{"formula": "ordered Si₀.₅Ge₀.₅", "sg": "P6₃mc", "case": "(112̄0) biaxial strain, ε = -1.5%", "xc": "GFN1-xTB (tight binding)", "lowest optical-branch frequency at the BZ center (negative for an imaginary mode) [1/cm]": 45.26}
{"formula": "Ga₂NP", "sg": "P4̄m2", "case": "under uniaxial strain of -2.4% in the [100] direction", "xc": "PBE", "lowest optical-branch frequency at the BZ center (negative for an imaginary mode) [1/cm]": 125.5}
{"formula": "CsCl-type LaMg", "case": "(110) biaxial strain, ε = -0.5%", "xc": "PET-OMAD-S (machine-learned potential)", "lowest optical-branch frequency at the BZ center (negative for an imaginary mode) [1/cm]": 190.5}
{"formula": "wurtzite CdS", "sg": "P63mc", "case": "+1% biaxial strain in the (0001) plane", "xc": "Stillinger-Weber (force field)", "lowest optical-branch frequency at the BZ center (negative for an imaginary mode) [1/cm]": 96.00}
{"formula": "cubic Laves phase LaAl2", "sg": "Fd-3m", "case": "at 4.5 GPa", "xc": "PBEsol", "lowest optical-branch frequency at the BZ center (negative for an imaginary mode) [1/cm]": 112.5}
{"formula": "wurtzite LiF", "sg": "P63mc", "lab value": "LiF (Fm-3m): electronic permittivity = 1.92; LiF (NaCl type, Fm-3m): refractive index = 1.3915", "xc": "PBE", "lowest optical-branch frequency at the BZ center (negative for an imaginary mode) [1/cm]": 146.2, "mean electronic dielectric constant ε∞": 1.843, "orientationally averaged refractive index in the long-wavelength limit": 1.357, "birefringence n∥ − n⊥ relative to the optic axis": 0.004}
{"formula": "MgTaNbO₆", "sg": "P4̄2₁m", "case": "under uniaxial strain of -1.6% in the [001] direction", "xc": "r2SCAN", "lowest optical-branch frequency at the BZ center (negative for an imaginary mode) [1/cm]": -60.46, "mean electronic dielectric constant ε∞": 5.011, "orientationally averaged refractive index in the long-wavelength limit": 2.239, "birefringence n∥ − n⊥ relative to the optic axis": 0.094}
{"formula": "LiInCl₄", "sg": "R3̄m", "xc": "PBE", "lowest optical-branch frequency at the BZ center (negative for an imaginary mode) [1/cm]": -87.25}
{"formula": "CuPt-ordered In₀.₅Ga₀.₅As", "case": "(0001) biaxial strain, ε = -1%", "xc": "PBEsol", "lowest optical-branch frequency at the BZ center (negative for an imaginary mode) [1/cm]": 45.93}
{"formula": "ordered SnS₀.₅Se₀.₅", "case": "atomically thin sheet, uniaxial Δa/a0 = +2.4% at fixed transverse dimensions, with a the shortest lattice vector", "xc": "PBE", "lowest optical-branch frequency at the BZ center (negative for an imaginary mode) [1/cm]": -87.62}
{"formula": "TiMoCoAl", "sg": "Pmmm", "case": "(010) biaxial strain, ε = -1.5%", "xc": "EAM (force field)", "remark": "doubtful: it relaxed to a cell whose proportions differ from the given one's by over 8%", "lowest optical-branch frequency at the BZ center (negative for an imaginary mode) [1/cm]": 44.21}
{"formula": "Hf₄AlN₃", "sg": "P6₃/mmc", "xc": "PBE", "lowest optical-branch frequency at the BZ center (negative for an imaginary mode) [1/cm]": 38.43}
{"formula": "KInS₂", "sg": "R3̄m", "xc": "PBE", "lowest optical-branch frequency at the BZ center (negative for an imaginary mode) [1/cm]": 90.82, "mean electronic dielectric constant ε∞": 5.511, "orientationally averaged refractive index in the long-wavelength limit": 2.348, "birefringence n∥ − n⊥ relative to the optic axis": -0.370}
{"formula": "CdHgPBr", "sg": "Pmm2", "case": "+1.5% uniaxial strain along [010], other dimensions held", "xc": "MACE-MPA-0 (machine-learned potential)", "lowest optical-branch frequency at the BZ center (negative for an imaginary mode) [1/cm]": 48.06}
{"formula": "Li₂SnN₂", "sg": "P3̄m1", "case": "+3.38% [0001]/[11̄00] shear strain", "xc": "r2SCAN+rVV10", "lowest optical-branch frequency at the BZ center (negative for an imaginary mode) [1/cm]": 256.9}
{"formula": "Sn2SbVO6", "sg": "Pmm2", "xc": "SevenNet-0 (machine-learned potential)", "remark": "doubtful: it relaxed to a cell whose proportions differ from the given one's by over 8%", "lowest optical-branch frequency at the BZ center (negative for an imaginary mode) [1/cm]": -297.6}